Q: What does GGA-PBEsol give for Sr2BrCl3 (P-4m2)?
A: The ε_s is 8.

Task: estimate the GGA-PBEsol result for Sn7Si3C4 (R3m).
Answer: mass per unit volume 5.928 g/cm^3, mean nearest-neighbour distance 2.253 Å, unit cell dimension a 3.348 Å, c 83.38 Å and mean radius of the first coordination shell around the tin site 2.605 Å

Task: estimate the optB88-vdW result for orthorhombic WNi2 (Immm).
Answer: electronic density of states near the Fermi level (within about 0.2 eV) 0.602 states/eV per atom and average v_F 4.218 10⁵ m/s

Q: What does GGA-PBEsol give for orthorhombic BaCuSnSb (Cmcm) (remark: without LO-TO splitting)?
A: The highest-frequency Γ mode without LO–TO splitting is 178 cm^-1.

Q: What does B3LYP give for rhombohedral HgInPSe (R3m)?
A: The mean atomic volume is 29 Å³ per atom.

Task: estimate the HSE result for tetragonal RbFeIrAs2 (I-4m2) (remark: doubtful).
Answer: mean atomic volume 22 Å³ per atom

Task: estimate the GGA-PBEsol result for tetragonal ordered Sc0.5Al0.5N (P4/mmm) (+1.6% biaxial strain in the (001) plane, other dimensions held).
Answer: strain energy 7.960 meV/atom and mean biaxial stress (tension positive) 7.963 GPa

Q: What does HSE give for NaLiS (P4/nmm)?
A: The formation energy is -1.3 eV atom⁻¹.

Task: estimate the DFT-LDA result for trigonal Cs2PdF6 (P-3m1) (at 5 GPa).
Answer: mean atomic volume 15 Å³ per atom
In the lab, Cs2PdF6 (Fm-3m) at ambient pressure shows a volume of 20.25 Å³/atom (diffraction).

Q: What does r²SCAN+D3(BJ)+SOC give for rhombohedral ordered In0.5Ga0.5S0.75Se0.25 (R3m) (-1% biaxial strain in the (0001) plane)?
A: The strain energy is 1.797 meV/atom and the mean biaxial stress (tension positive) is -1.177 GPa.

Task: estimate the DFT-LDA result for SiP (R3m) (remark: doubtful: the gap is so narrow that the bands may be crossed or inverted).
Answer: computed direct band gap 1.854 eV
Measurements on SiP (Cmc21) find a band gap of 1.71 eV.

Task: estimate the r²SCAN-L result for tetragonal ZrTiZn (P4/nmm).
Answer: electronic density of states near the Fermi level (within about 0.2 eV) 1.061 states/eV per atom

Q: What does BEEF-vdW give for rhombohedral Ti2GaN (R-3m)?
A: The computed E_gap is 0.0 eV.

Task: estimate the r²SCAN result for rhombohedral BePb3S2Te2 (R3m) (remark: without LO-TO splitting).
Answer: highest-frequency Γ mode without LO–TO splitting 442 cm^-1

Task: estimate the r²SCAN result for hexagonal Ti2NP (P63/mmc).
Answer: electronic density of states near the Fermi level (within about 0.2 eV) 0.254 states/eV per atom

Q: What does HSE give for trigonal Y2CN2O2 (P-3m1) (+3% biaxial strain in the (0001) plane, other dimensions held)?
A: The computed E_gap is 5.0 eV.